First-principles data

Formula	Space group	Case	Functional	Remark	Result	lab value
yttrium nitride YN	P6₃/mmc	-	r2SCAN	-	average volume per atom 14.5 Å³ per atom	YN (Fm-3m): volume = 14.50 Å³/atom (diffraction)
iron zinc aluminum carbide Fe₆ZnAlC₂	R3̄m	(101̄1)-oriented surface	r2SCAN	-	surface energy 2.38 J/m²	-
tungsten molybdenum nitride WMo₂N	P1̄	-	r2SCAN	-	heat of formation -0.20 eV atom⁻¹	-
intermetallic La₂Sc₃Ni₅	P6₃/mmc	-	r2SCAN	-	heat of formation -0.23 eV atom⁻¹	-
thorium gallium silicide ThGaSi	I4₁md	-	r2SCAN	-	heat of formation -0.65 eV atom⁻¹	-
bismuth copper aluminum sulfide Bi₂CuAlS₅	P2₁/m	-	r²SCAN+rVV10	-	D_calc 5.39 g cm⁻³; ΔE vs. competing phases 103 meV atom⁻¹; atomization energy per atom 3.73 eV atom⁻¹	-
NiTi3N4	P21/m	(101) surface	r2SCAN	-	E_vac − E_F 3.93 eV	-
(111)-oriented Si₃B₂₂C₄ surface	Cm	-	r2SCAN	may be polar	surface energy 2.91 J/m²	-
manganese zirconium oxide MnZr₂O₅	Cmcm	-	r²SCAN+U	-	magnetic moment 0.00 Bohr magnetons per atom	-
InGaSe2	Pm	-	r²SCAN+rVV10	-	K_0 29 GPa	-
magnesium cadmium telluride MgCd₃Te₄	P4̄3m	-	G0W0 with the Wannier-Mott model (from r²SCAN)	with the binding by the Wannier-Mott model	calculated optical band gap (G0W0-BSE) 2.29 eV; lowest zero-momentum exciton energy E_X (G0W0/BSE) 2.29 eV	-
Li2BeO2	Ibam	-	G0W0 with the Bethe-Salpeter equation (from r²SCAN)	-	calculated optical band gap (G0W0-BSE) 8.18 eV; lowest zero-momentum exciton energy E_X (G0W0/BSE) 8.18 eV; calculated exciton binding energy E_b accounted for in the optical band gap 0.96 eV	-
NaSrAuHgAs₂	Pmma	-	PBEsol	-	average volume per atom 24.4 Å³ per atom	-
aluminum titanium tantalum oxide AlTiTaO₆	P4₂nm	-	r2SCAN	-	D_calc 6.30 g cm⁻³; ΔE vs. competing phases 25 meV atom⁻¹; atomization energy per atom 6.90 eV atom⁻¹	-
bismuth indium selenide Bi₃InSe₆	P2₁/m	-	r²SCAN+rVV10	-	magnetic moment 0.00 Bohr magnetons per atom	-
intermetallic Ti₅Mn₄	R3̄	-	r2SCAN	-	heat of formation -0.10 eV atom⁻¹	-